Computed values

## trigonal FrRbAg2Te2 in P-3m1, +3.38% [11-20]/[1-100] shear strain
r2SCAN+SOC results
calculated lowest direct bandgap: 0.651 eV

## orthorhombic Zn2CdSe2Te in Cmc2_1
PET-MAD-S 1.6 (machine-learned potential) results
remark: without LO-TO splitting
highest Γ-point phonon frequency: 210 cm^-1

## trigonal Au2AgSn2 in P3m1
DFT-HSE06 results
near-Fermi-level density of states (DOS, window half-width ≈ 0.2 eV): 0.302 states/eV per atom

## trigonal SrMg2SbBi in P3m1
PET-OMAD-S (machine-learned potential) results
remark: without LO-TO splitting
highest Γ-point phonon frequency: 227 cm^-1

## tetragonal BeAg2SiTe4 in I-4
DFT-PBEsol results
remark: doubtful
average ε∞: 11.04
κl,avg (300 K): 2.335 W m⁻¹ K⁻¹
basal-plane (⊥ c) lattice thermal conductivity at T = 300 K: 2.432 W m⁻¹ K⁻¹
c-axis lattice thermal conductivity at 300 K: 2.140 W m⁻¹ K⁻¹
mean phonon thermal conductivity κph at 300 K, excluding phonon-isotope scattering: 2.359 W m⁻¹ K⁻¹
static refractive index n(0) averaged over directions: 3.322

## tetragonal ordered Mg0.5Hg0.5SnP2 in I-4
DFT-r2SCAN results
remark: doubtful: two programs disagree under PBEsol
hole eff. mass (directional harmonic avg.): 0.239 m₀

## orthorhombic PdNi2AgCu2 in Cmmm
DFT-PBEsol results
frequency of the lowest Γ-point optical mode (negative values denote imaginary frequencies): -67.13 cm^-1

## rhombohedral Sc3Ga2Al2N7 in R-3m
TASK results
hole eff. mass (directional harmonic avg.): 0.595 m₀

## B11 TiAg, uniaxially strained by +2.4% along [110]
DFT-PBEsol results
average volume per atom: 16.7 A^3/atom
experimental value: unstrained TiAg (P4/mmm): volume = 17.17 Å³/atom (diffraction)

## orthorhombic Ba4BiAsO8 in Cmmm, uniaxially strained by -1.5% along [100]
r2SCAN-L results
average volume per atom: 16.7 A^3/atom

## cubic Ag3VTe4 in P-43m, biaxial ε∥ = +2%, (110) plane
PET-OMat-S (machine-learned potential) results
strain-induced change in total energy: 2.961 meV atom⁻¹
half-trace of the in-plane stress tensor (compression negative): 0.574 GPa

## Li2CdSnBr6 in R3, -0.75% biaxial strain in the (10-10) plane
rev-vdW-DF2 results
average volume per atom: 27.5 A^3/atom

## rhombohedral MgBeZn2Se4 in R3m, using the MgBeZn2S4 cell parameters
DFT-r2SCAN results
frequency of the lowest Γ-point optical mode (negative values denote imaginary frequencies): 19.93 cm^-1

## orthorhombic VMoIrRh in Pmmm
DFT-r2SCAN results
formation energy: -0.36 eV per atom

## orthorhombic Li2S in Pnma
DD-r2SCANH results
calculated energy band gap: 5.99 eV

## InGa5Al2As8 in R3m
DFT-PBEsol results
frequency of the lowest Γ-point optical mode (negative values denote imaginary frequencies): 28.17 cm^-1